r²SCAN gives LaAuSb (P63/mmc, #194) a formation energy of -1.12 eV per atom. HSE06 gives ordered Ba0.875Sr0.125GeO3 (P1, #1) a formation energy of -2.36 eV per atom. vdW-DF3-opt2 predicts that BiAsTeSe2 (R3m) has a formation energy of -0.22 eV per atom. r²SCAN predicts that Sm2Cu2Tl (P4/mbm, #127) has a formation energy of -0.34 eV per atom. r²SCAN gives GdAg2Au (Pmmn, #59) a formation energy of -0.42 eV per atom. r²SCAN gives CaTi3Bi4 (P-3m1, #164) a formation energy of -0.27 eV per atom. r²SCAN predicts that Sc6B (P-31m, #162) has a formation energy of -0.05 eV per atom. r²SCAN gives DyNb2Ga4 (I4/mmm, #139) a formation energy of -0.55 eV per atom. As measured, BaMoO3 (Pm-3m) has a formation enthalpy of -2.546 eV/atom (cubic perovskite, powder, 298.15 K, oxygen bomb calorimetry). PBEsol gives cubic perovskite BaMoO3 a formation energy of -2.52 eV per atom. r²SCAN gives NiIr16Si15 (Cm, #8) a formation energy of -0.66 eV per atom. In the lab, MgO2 (Pa-3) shows a formation enthalpy of -148.9 kcal/mol (298 K). r²SCAN gives cubic magnesium peroxide a formation energy of -1.87 eV per atom. r²SCAN gives GdHg (Pm-3m) a formation energy of -0.55 eV per atom. r²SCAN predicts that Hf6Nb30C36F (P-4m2, #115) (non-spin-polarized) has a formation energy of -0.68 eV per atom. r2SCAN+rVV10 predicts that Ge2Te3 (C2/c) has a formation energy of -0.04 eV per atom. r²SCAN predicts that LaMg11Hg (C2/m, #12) has a formation energy of -0.13 eV per atom. r²SCAN predicts that Y2Ru5Ga9 (I4/mmm) has a formation energy of -0.57 eV per atom. r²SCAN predicts that Pb16MnZr15O48 (P1) has a formation energy of -2.64 eV per atom. r²SCAN predicts that rock-salt thorium monoarsenide has a formation energy of -1.60 eV per atom. r2SCAN+rVV10 gives TmAgTe2 (P3m1, #156) a formation energy of -1.01 eV per atom. r2SCAN+rVV10 predicts that Hg7Cd24PtTe32 (P2, #3) has a formation energy of -0.40 eV per atom. r2SCAN+rVV10 predicts that monoclinic double perovskite Sr2YbNbO6 has a formation energy of -3.36 eV per atom. r2SCAN+rVV10 gives TaVC (P3m1, #156) a formation energy of -0.59 eV per atom. r²SCAN predicts that ordered Zr0.5Ti0.5N (P4/mmm, #123) has a formation energy of -1.86 eV per atom. PBEsol gives Ca23ZnSn4O32 (Cmmm) a formation energy of -2.75 eV per atom.